Computed values

DFT (PBEsol) gives monoclinic ZrO₂ an average volume per atom of 11.6 Å^3/atom. Measurements on it find a volume of 11.73 Å³/atom (298 K, diffraction).